Simulation summary

crystal, symmetry, functional, calculated electronic band gap [eV], measured
K3Y3Sb4, I-43d, HSE, 1.39, -
KNaMnS6, R3, r²SCAN, 0.83, -
Hg3AsSe4I, P6_3mc, HSE, 2.07, band gap 2.13 eV (optical absorption)
KSn2Cl5, P21/c, HSEsol, 3.94, -
half-Heusler LiAlSn, -, HSE, 0.47, -
HfTaN3, R-3, r²SCAN, 2.12, -
AgBi(SeO4)2, I-4, HSE, 3.75, -
BaTi2P2, I4/mmm, r²SCAN, 0.00, -
CsPbBi, Cmc2_1, HSE, 0.61, -
Hf2TeO6, P2_1/c, DD-r2SCANH with spin-orbit coupling, 4.97, -
Cs2SnGeCl6, Fm-3m, HSE, 1.48, -
Bi2HgF8, C2/m, HSE, 4.74, -
AgTaO3, R-3c, HSE, 3.51, -
π-YBO3, -, HSE, 7.20, -
BaAgF4, I4/mcm, r2SCAN+rVV10, 1.34, -
NaNi2TeO6, C2, r2SCAN+U, 0.85, -